First-principles data

We ran PBEsol+D3 on beta-gallium sesquiselenide [Cc] (+4.5% biaxial strain parallel to (010)) and found that its atomic volume is 25.7 A^3/atom. As measured, unstrained Ga2Se3 (Cc) has a volume of 24.56 Å³/atom (diffraction). We ran vdW-DF2 on Ca2SF2 [P-3m1] and found that its atomic volume is 18.2 A^3/atom. When ScAl2BN4 [Pm] is calculated with PET-MAD-S 1.6 (machine-learned potential), the atomic volume is 10.2 A^3/atom. When AuAl [P2_13] is calculated with r2SCAN, the atomic volume is 16.5 A^3/atom. We ran vdW-DF3-opt1 on ZrIr2Zn [P4/mmm] (-1.5% biaxial strain parallel to (110)) and found that its atomic volume is 15.1 A^3/atom. We ran BEEF-vdW on Cs2OsO2Cl4 [C2/m] and found that its atomic volume is 29.6 A^3/atom. When Mg4Se3Te [Cm] is calculated with PBEsol+D3, the atomic volume is 27.6 A^3/atom. When V4CrFe [P4/mmm] (+2% biaxial strain parallel to (001)) is calculated with BEEF-vdW, the atomic volume is 12.8 A^3/atom. We ran PBEsol on AgPbSeF [P4/nmm] and found that its atomic volume is 19.5 A^3/atom. We ran WC on CsCuS [P63/mmc] and found that its atomic volume is 24.4 A^3/atom. We ran B3LYP on PbZnO2 [Pnma] (under an applied pressure of 8 GPa) and found that its atomic volume is 14.6 A^3/atom. We ran r2SCAN on Hf2NbC2N [I4mm] and found that its atomic volume is 11.8 A^3/atom. When Sr3Ag2Sn2P4 [P-3m1] is calculated with r2SCAN, the atomic volume is 24.7 A^3/atom. We ran PBEsol on Pd3Au [I4/mmm] and found that its atomic volume is 15.1 A^3/atom. When Cd4S2TeSe [I-4m2] is calculated with LAK, the atomic volume is 24.4 A^3/atom. When bcc vanadium metal is calculated with LDA, the atomic volume is 12.5 A^3/atom. Experimentally, it has a volume of 13.78 Å³/atom (diffraction). When Ti3AlCo4 [Im-3m] is calculated with PET-OMat-S (machine-learned potential), the atomic volume is 12.9 A^3/atom. When Ga4AsSb3 [I-42m] is calculated with SevenNet-0 (machine-learned potential), the atomic volume is 28.4 A^3/atom. We ran PBEsol on BaSrAlTaO6 [F-43m] and found that its atomic volume is 12.2 A^3/atom. We ran OFR2 on Ta2TiWSi4 [Pmm2] and found that its atomic volume is 15.2 A^3/atom. We ran MACE-MPA-0 (machine-learned potential) on RbNaH2I4 [I222] and found that its atomic volume is 37.2 A^3/atom. We ran r2SCAN on CsTlCu2Br2Cl2 [C2] and found that its atomic volume is 32.9 A^3/atom. We ran r2SCAN on SnGe [P-3m1] (-0.8% biaxial strain parallel to (0001)) and found that its atomic volume is 28.7 A^3/atom. We ran PBEsol on Ga2AlNP2 [P3m1] (+3% biaxial strain parallel to (0001)) and found that its atomic volume is 17.8 A^3/atom. We ran MACE-MPA-0 (machine-learned potential) on CuAlSnS4 [I-4] and found that its atomic volume is 22.3 A^3/atom. We ran r2SCAN on Ba3Hf3Sb2P4 [P-1] and found that its atomic volume is 27.1 A^3/atom. When MgInGa4Se8 [F-43m] is calculated with MACE-MPA-0 (machine-learned potential), the atomic volume is 24.2 A^3/atom. When Ag2PdPt5 [Amm2] is calculated with PET-OMAD-S (machine-learned potential), the atomic volume is 15.3 A^3/atom. We ran r2SCAN on V3Cr2W7 [Immm] (+1.2% biaxial strain parallel to (100)) and found that its atomic volume is 14.6 A^3/atom. When Au2Cu3 [I4/mmm] (under an applied pressure of 3 GPa) is calculated with HSE06, the atomic volume is 13.9 A^3/atom. When MgCd2ZnO4 [R3m] is calculated with vdW-DF3-opt1, the atomic volume is 13.9 A^3/atom. We ran vdW-DF2 on MnSiO3 [R-3] and found that its atomic volume is 10.1 A^3/atom. Measurements on MnSiO3 (P-1) find a volume of 11.60 Å³/atom (diffraction).